DFT results

We ran r2SCAN+rVV10 on C$_{3}$H$_{12}$Ag$_{2}$Br$_{2}$N$_{6}$S$_{3}$ [P2/c] and found that its number of electrons in occupied 1s states per H atom is 0.5, its normalized first moment of the occupied H 1s projected density of states about the VBM is -8.71 eV, its number of electrons in occupied 3p states per S atom is 4.5, its normalized first moment of the occupied S 3p projected density of states about the VBM is -2.56 eV, its number of electrons in occupied 4p states per Br atom is 5.7 and its normalized first moment of the occupied Br 4p projected density of states about the VBM is -1.88 eV. When VFeAl [I4mm] is calculated with r2SCAN + spin-orbit coupling, the magnetization due to electron spin is 0.22 T. When Li2MgCdCl6 [R3] is calculated with r²SCAN, the enthalpy of formation is -1.87 eV per atom. When BaYAuSeS2 [Cmcm] is calculated with r2SCAN + spin-orbit coupling, the valence-band spin splitting is 0.00 meV, the VB spin-splitting coefficient α is 0.00 eV Å, the conduction-electron spin splitting is 0.00 meV and the linear spin-splitting coefficient of the conduction band is 0.00 eV Å. We ran r2SCAN shifted to the HSE06 gap on Zr(O$_{2}$)(SO$_{4}$) [Pnma] and found that its refractive index n$_{a}$ at 589 nm is 1.72, its n$_{b}$(589 nm) is 1.73 and its index of refraction along c at a wavelength of 589 nm is 1.71. We ran r²SCAN on La$_{5}$Rh$_{3}$In$_{2}$ [I2$_{1}$3] and found that its imaginary dielectric function ε$_{2}$ (interband only) at 3 eV is 15 and its imaginary dielectric function ε$_{2}$ (interband only) at 5 eV is 8.7. We ran r²SCAN on LaBiScO$_{2}$ [Cmcm] (remark: elastically unstable) and found that its crystal density is 6.85 g/cm^3. When Be(OH)$_{2}$ [P4$_{1}$2$_{1}$2] is calculated with r²SCAN, the average volume per atom is 6.7 Å^3/atom. In the lab, Be(OH)2 (P212121) shows a volume of 7.38 Å³/atom (diffraction).